| Compound | Symmetry | System | measured | Theory | Remark | Result |
|---|---|---|---|---|---|---|
| WSTe | R3m | sheet, 1 layer | - | HSE06 | doubtful | E_vac − E_VBM 6.1 eV |
| strontium niobium oxide (SrNb3O6) | No. 160 | - | - | AM05 | - | density of states within about 0.4 eV of the Fermi energy 0.443 states/eV per atom |
| magnesium nickel arsenide (Mg3Ni3As4) | No. 160 | - | - | PBEsol | - | density of states within about 0.4 eV of the Fermi energy 0.435 states/eV per atom |
| β-NiAl | - | (110) surface plane, 12.1 Å film | - | PBE | - | density of states within about 0.2 eV of the Fermi energy 0.439 states/eV per atom |
| anatase TiO2 | No. 141 | - | electron mass = 1 m_e (anatase, approximate) | PBEsol | - | conduction-band effective mass 0.56 m_0 |
| MgCd2O3 | Cm | - | - | HSE06@PBE | - | calculated energy band gap 1.8 eV |
| delafossite CuInO2 | - | (10-10) surface plane, 5.7 Å film | - | PBEsol | - | electron work function 5.6 eV |
| GeSnSiN4 | No. 24 | - | - | GLLB-SC | - | calculated energy band gap 3.1 eV |
| ilmenite-type MgSnO3 | R-3 | (11-20) surface, 7.9 Å film | - | rigid-ion Morse (force field) | - | γ_surf 1.9 J/m² |
| Sr2Sc2CAs2 | No. 187 | neutral missing Sc atom (v_Sc) (3-fold site), 28-atom cell | - | PBEsol | doubtful: the cell, or its vacuum, may be too small for this result | density of states within about 0.4 eV of the Fermi energy 0.516 states/eV per atom |
| Ga4P2AsSb | R3m | (11-20) surface, 10.2 Å film | - | r2SCAN | - | E_vac − E_CBM 4.2 eV |
| cadmium zinc sulfide (CdZn2S3) | No. 119 | (100) surface plane, 7.9 Å film | - | HSE06@PBE | - | calculated energy band gap 2.9 eV |
| ceria (CeO2) | No. 225 | (111) surface plane, 6.3 Å film | CeO2 (Fm-3m): ionisation energy = 7.55 eV (film, (111) face, photoelectron spectroscopy) | RPBE | - | E_vac − E_VBM 6.1 eV |
| α-AgF2 | - | - | - | r2SCAN+rVV10 | - | density of states within about 0.4 eV of the Fermi energy 0.532 states/eV per atom |
| 4H-SiC | P63mc | (10-10) surface, 10.7 Å film, hydrogen-capped | - | PBE | - | E_vac − E_VBM 5.0 eV |
| Hf3CoNiSi3 | Cmc21 | - | - | SevenNet-l3i5 (machine-learned potential) | - | polycrystalline shear wave velocity 2.611 km/s; θD^el 351.5 K |